Crystal, Symmetry, Case, Method, Remark, Result, measured
monoclinic Sc5O7 (scandium oxide), "C2/m, monoclinic", (31-1) surface plane, r2SCAN, -, surface energy 1.30 J/m², -
rhombohedral HfTi3C4 (hafnium titanium carbide), "R-3m, rhombohedral", -, r2SCAN, -, density 7.15 g/cm³; energy above competing phases 38 meV/atom; cohesive energy 7.33 eV/atom; states at Fermi level 0.13 per eV per atom, -
high-temperature clinoenstatite (magnesium metasilicate), -, -, r2SCAN, -, magnetic moment 0.00 μB per atom, -
trigonal MgCd7O8 (magnesium cadmium oxide), "P3m1, trigonal", -, HSE06, -, calculated band gap 1.46 eV, -
rhombohedral ZnAl10O16 (zinc aluminum oxide), "R3m, rhombohedral", (0001) surface plane, r2SCAN, -, surface energy 1.26 J/m², -
rhombohedral Ag3BO3 (silver(I) orthoborate), "R-3c, rhombohedral", -, DD-RSH-CAM with spin-orbit coupling, -, calculated excess of the least direct gap over the band gap by DD-RSH-CAM 0.21 eV, -
monoclinic Li2MnSnSe4 (lithium manganese tin selenide), "Pc, monoclinic", -, r2SCAN, -, calculated band gap 1.91 eV, Li2MnSnSe4 (orthorhombic): band gap 2.03 eV
triclinic Mn5VO8 (manganese vanadium oxide), "P-1, triclinic", -, Boltzmann equation in r²SCAN+U, without scattering by spins, ratio of the best direction's lattice thermal conductivity to the worst's at 300 K by the Boltzmann equation in r2SCAN+U 1.18; lattice thermal conductivity in its worst direction at 300 K by the Boltzmann equation in r2SCAN+U 3.44 W/(m K); mean lattice thermal conductivity in r2SCAN+U at 300 K 3.80 W/(m K), -
monoclinic V8InC4 (vanadium indium carbide), "C2/m, monoclinic", -, r2SCAN, -, plasma energy in r2SCAN 2.26 eV; resistivity at 300 K of a square wire 8 nm wide in r2SCAN 72.5 μΩ cm; phonon-limited resistivity at 77 K by Ziman's formula in r2SCAN 8.62 μΩ cm; Drude lifetime of the electrons at 300 K in r2SCAN 10.0 fs; rise of the phonon-limited resistivity with temperature at 300 K in r2SCAN 0.416 % per K; ratio of the highest to the lowest resistivity by direction 2.25, -
Ca2LaRuO6, Pc, start: r²SCAN, DFT (r²SCAN), -, band gap of the r2SCAN run from which G0W0 starts 1.54 eV, -
Li2B2S5, Cmcm, -, r2SCAN, -, lattice thermal conductivity in its best direction at 300 K by the Boltzmann equation in r2SCAN 2.57 W/(m K), -
monoclinic Na2TeO3 (disodium tellurite), "P2_1/c, monoclinic", -, an optimally tuned hybrid (PBE-based), -, tuned share of exact exchange at short range 28.0 %; spread of the Wannier function that it's tuned on 0.95 Å², -
Ag2Ga2Te3S, C2, "temperature: 600, bands: hse06, carriers: holes, doping: 19", strained cells' stresses (r²SCAN+rVV10), -, "longitudinal modulus, as AMSET was given it 72 GPa", -
scheelite-type zirconium orthogermanate, -, -, an optimally tuned hybrid (PBE-based), -, tuned share of exact exchange at short range 26.2 %; spread of the Wannier function that it's tuned on 1.04 Å², -
orthorhombic HgCd2Se2S, "Cmc2_1, orthorhombic", -, r²SCAN+rVV10, -, volume 27.4 Å³ per atom, -
orthorhombic Ca3Ni4As4 (calcium nickel arsenide), "Immm, orthorhombic", -, r2SCAN, -, width of the hyperbolic range of photon energy 0.00 eV; chroma C* 5; lightness L* 72; redness a* 3; yellowness b* 4; least plasma energy over polarisations 3.17 eV, -
cubic Cd3ZnTe4 (cadmium zinc telluride), "P-43m, cubic", -, "r²SCAN+rVV10, harmonic", -, root-mean-square displacement of Te along one axis at 298 K by r2SCAN with dispersion forces 0.1251 Å, -
orthorhombic TiNbO4 (titanium niobium oxide), "Cmmm, orthorhombic", -, PBEsol, -, density 5.15 g/cm³; energy above competing phases 19 meV/atom; states at Fermi level 0.64 per eV per atom, -
monoclinic SrCaLaBiO6, "P2_1, monoclinic", -, HSE06, -, magnetic moment 0.00 μB per atom, -
triclinic Zr3SnO8 (zirconium tin oxide), "P1, triclinic", -, r2SCAN, -, volume 11.9 Å³ per atom, -
tetragonal Ag2CdSiTe4, "I-4, tetragonal", -, phonons at Γ and the response to a field (r²SCAN+rVV10), -, "static permittivity, as AMSET was given it 11.2; polar phonon's effective energy 18 meV", -
rhombohedral Gd6IrO12 (gadolinium iridium oxide), "R-3, rhombohedral", -, r2SCAN, -, magnetic moment 0.00 μB per atom, -
monoclinic Dy6IrSe5 (dysprosium iridium selenide), "C2/m, monoclinic", (11-1) surface plane, r2SCAN, -, surface energy 0.78 J/m², -
Mg2CdSe3, Cmc21, -, HSE06, -, calculated band gap 2.93 eV, -
trigonal MgNi2F6 (magnesium nickel fluoride), "P-31m, trigonal", temperature: 300, HSE06, -, share of the heat-carrying phonons' scattering that is by four-phonon collisions at 300 K by the Boltzmann equation in HSE06 6.2 %; free path beyond which half of the heat is carried at 300 K by the Boltzmann equation in HSE06 18.1 nm, -
NaRhTe2, P-3m1, -, r²SCAN+rVV10, -, shear modulus 28 GPa; Young's modulus 72 GPa, -
tetragonal Cu2GaAlSe4 (copper gallium aluminum selenide), "I-4, tetragonal", -, "derived from AMSET without the carriers' screening of phonons (r²SCAN's bands fitted to HSE06's, with spin-orbit coupling), and from the phonons' Boltzmann equation (r²SCAN)", -, peak figure of merit with holes at 900 K for the lattice scaled from 300 K 0.779, -
chrysoberyl (beryllium aluminum oxide), -, -, r²SCAN+rVV10, -, volume 8.1 Å³ per atom, "volume 8.12 Å³/atom (298 K, diffraction)"
triclinic SnV4O12 (tin vanadium oxide), "P-1, triclinic", -, HSE06, -, calculated least direct gap 4.03 eV, -
CuBe2GaS4, I-42m, -, HSE06, -, formation energy -0.93 eV per atom, -
MgZn4Te5, P3m1, (11-21) surface, r2SCAN, -, surface energy 0.33 J/m², -
orthorhombic intermetallic Dy2Hg3Sn3, "Pmmm, orthorhombic", -, r2SCAN, -, volume 24.2 Å³ per atom, -